Calculated properties

formula  space group  theory  V/N [Å^3/atom]  experimental value
ZnRb$_5$GeBr$_3$  P2$_1$/m, #11  DFT (r2SCAN)  40.6  -
Y2FeS5  P21/c  r²SCAN+rVV10  20.2  -
Ti3RuIr  I4mm  DFT (r2SCAN)  14.9  -
InSb  P$\bar{3}$m1, #164  r²SCAN+rVV10  33.1  InSb (F-43m): volume 33.98 Å³/atom (diffraction)
SnHfCoO$_6$  P2$_1$2$_1$2, #18  r²SCAN+U+rVV10  11.0  -
rock-salt GdN  -  DFT (r2SCAN)  15.4  volume 15.62 Å³/atom (diffraction)
VCrGaO$_4$  Imma, #74  r²SCAN+U  10.4  -
ZnCO$_3$·5H$_2$O  P1, #1  r²SCAN+rVV10  8.2  -
CaMnO$_4$Se  P2$_1$2$_1$2$_1$, #19  r²SCAN+U  15.0  -
CaCo3Fe8O16  R3m  r²SCAN+U  11.2  -
Mo$_2$NiO$_7$  I4$_1$/amd, #141  r²SCAN+U+rVV10  14.9  -
MgHfZn2  P63/mmc  DFT (r2SCAN)  17.5  -